{"compound": "PuMo2Si2C", "space_group": "P4/mmm, tetragonal", "method": "DFT-r2SCAN", "cell volume per atom [Å³ per atom]": 15.6}
{"compound": "AgCdInPo3", "space_group": "Cm, monoclinic", "method": "r2SCAN+rVV10", "cell volume per atom [Å³ per atom]": 37.0}
{"compound": "La5Pt6", "space_group": "Cmmm, orthorhombic", "method": "DFT-r2SCAN", "cell volume per atom [Å³ per atom]": 24.8}
{"compound": "WMn2B4", "space_group": "Immm, orthorhombic", "method": "DFT-r2SCAN", "cell volume per atom [Å³ per atom]": 8.5}
{"compound": "D03 Fe3Ga", "method": "DFT-PBEsol", "cell volume per atom [Å³ per atom]": 11.4, "experiment": "Fe3Ga (Pm-3m): volume = 12.67 Å³/atom (diffraction)"}
{"compound": "TiTaN", "space_group": "P3m1, trigonal", "method": "DFT-r2SCAN", "cell volume per atom [Å³ per atom]": 12.8}
{"compound": "ZrNb7", "space_group": "R-3m", "method": "DFT-r2SCAN", "cell volume per atom [Å³ per atom]": 18.6}
{"compound": "PbPo", "space_group": "Fm-3m, cubic", "method": "r2SCAN+rVV10", "cell volume per atom [Å³ per atom]": 36.2, "experiment": "volume = 35.77 Å³/atom (diffraction)"}
{"compound": "Zr4Cr4Si7", "space_group": "I4/mmm, tetragonal", "method": "DFT-r2SCAN", "cell volume per atom [Å³ per atom]": 15.3}
{"compound": "Ba2GaPS5", "space_group": "Pnma, orthorhombic", "system": "without spin polarization", "method": "r2SCAN+rVV10", "cell volume per atom [Å³ per atom]": 26.1}
{"compound": "K2CoPt2S4", "space_group": "C2/m, monoclinic", "method": "r2SCAN+U", "cell volume per atom [Å³ per atom]": 23.6}
{"compound": "Mg3SeS2", "space_group": "Cc, monoclinic", "method": "DFT-r2SCAN", "cell volume per atom [Å³ per atom]": 23.8}
{"compound": "PbAs2O6", "space_group": "P-31m, trigonal", "method": "DFT-r2SCAN", "cell volume per atom [Å³ per atom]": 12.7}
{"compound": "Mg2(BO3)F", "space_group": "Pnma, orthorhombic", "method": "r2SCAN+rVV10", "cell volume per atom [Å³ per atom]": 9.6, "experiment": "volume = 9.69 Å³/atom (diffraction)"}
{"compound": "Cu4GaSn", "space_group": "Cmcm", "method": "DFT-r2SCAN", "cell volume per atom [Å³ per atom]": 14.2}
{"compound": "Na3LiS4", "space_group": "P-6m2, hexagonal", "method": "r2SCAN+rVV10", "cell volume per atom [Å³ per atom]": 20.4}